DFT results

At the HSE06 level, intermetallic ZrPtPdZn (Imm2, no. 44) shows a lowest optical-branch frequency at the BZ center (negative for an imaginary mode) of 82.47 cm-1.

According to PBEsol, intermetallic Sc₃CoIn₂ (P4/mmm, no. 123) (-1.2% biaxial strain parallel to (110)) has a lowest optical-branch frequency at the BZ center (negative for an imaginary mode) of 74.67 cm-1.

At the HSE06 level, wolframite-type MgWO4 (P2/c) (+2% biaxial strain in the (001) plane) shows a lowest optical-branch frequency at the BZ center (negative for an imaginary mode) of 88.40 cm-1.

In experiments on unstrained CaMg2Sb2 (P-3m1), the thermal conductivity is 4.55 W/(m K) (polycrystal, 295 K, laser flash). According to PBEsol, CaMg2Sb2 (P-3m1) (+3% biaxial strain in the (0001) plane) has a lowest optical-branch frequency at the BZ center (negative for an imaginary mode) of 73.36 cm-1, a lattice thermal conductivity at 300 K, averaged over x, y and z of 3.913 W m⁻¹ K⁻¹, a κ_L (⊥ c, 300 K) of 4.003 W m⁻¹ K⁻¹, a lattice thermal conductivity parallel to c (300 K) of 3.733 W m⁻¹ K⁻¹ and a mean κ_lat of the monoisotopic crystal at T = 300 K of 3.955 W m⁻¹ K⁻¹.